Formula  Space group  System  Method  Remark  Result  experiment
C₂₂H₁₈Cl₂N₂Pd  P-1, triclinic  external pressure of 2 GPa  rVV10  -  atomic volume 9.2 Å³ per atom  C22H18Cl2N2Pd (P-1) at ambient pressure: volume = 10.53 Å³/atom (200 K, diffraction)
La2GaTe  R-3m  -  GGA-PBEsol  -  average DOS within approximately ±0.2 eV of the Fermi level 0.678 states/eV per atom; avg. Fermi velocity v_F 3.378 10⁵ m/s; arithmetic mean of the Voigt and Reuss shear moduli 21.71 GPa; Young's modulus (Voigt–Reuss–Hill average) 57.55 GPa; energy per atom referenced to the Cmcm structure 85.59 meV atom⁻¹; ν_VRH 0.326  -
Cu₂AgNi  P2/m, monoclinic  -1% (100) biaxial strain  r²SCAN  -  a-axis length 4.495 angstrom; b-axis lattice constant 2.641 angstrom; unit-cell edge length c 4.449 angstrom; D_calc 9.720 g/cm³; mean nearest-neighbour distance 2.587 angstrom; shortest Ni–neighbor distance in the first coordination shell 2.587 angstrom  -
PdNiPt₈La₂  P6/mmm, hexagonal  +2% (10-10) biaxial strain  PET-OMAD-S (machine-learned potential)  -  elastic strain energy 11.62 meV atom⁻¹; average in-plane normal stress (+ tensile, − compressive) 5.055 GPa  -
PdHf₅  Cmmm, orthorhombic  -  r²SCAN  -  average DOS within approximately ±0.2 eV of the Fermi level 1.091 states/eV per atom  -
CoPtNi4  Pm  -  PET-OMat-S (machine-learned potential)  -  lowest zone-centre optic mode frequency (negative when imaginary) 95.33 cm^-1  -
Fe₂Pd₃Co₄  C2/m, monoclinic  -  PET-OMat-S (machine-learned potential)  without LO-TO splitting  highest-frequency Γ mode without LO–TO splitting 237 cm^-1  -
Y4C3  I-43d  -  GGA-PBEsol  -  hole effective mass (harmonic mean over directions) 0.130 m_0  -
Sn₄CrC₅  P3m1, trigonal  -  PET-OMat-S (machine-learned potential)  -  heat of formation 0.78 eV per atom  -
CdMg7S6Se2  P3m1  -  optB88-vdW  -  calculated band gap 2.51 eV  -
CuAlCo₅  I4mm, tetragonal  -  GGA-PBEsol  -  a-axis length 2.557 angstrom; unit-cell edge length c 23.25 angstrom; D_calc 8.417 g/cm³; mean nearest-neighbour distance 2.426 angstrom; shortest Al–neighbor distance in the first coordination shell 2.460 angstrom; longest Al–neighbour distance in the first coordination sphere 2.557 angstrom  -
VFeNi2  P4/mmm  -  PBEsol+DMFT  -  calculated band gap 0.00 eV  -
Zn₂CaBa  R3m, rhombohedral  -  HSE  without LO-TO splitting  highest-frequency Γ mode without LO–TO splitting 152 cm^-1  -
Pb₅SSe₂Te₂  R-3m, rhombohedral  R-3m chemical order, 14% hetero-pairs  MACE-MPA-0 (machine-learned potential)  -  atomic volume 31.6 Å³ per atom  -
AlGa₆La  P4/mmm, tetragonal  [110] axis strained by +3%, remaining dimensions unchanged  r²SCAN  -  calculated band gap 0.00 eV  -
Sn₄Au₄LaSr  P4mm, tetragonal  -  BLYP  -  atomic volume 27.9 Å³ per atom  -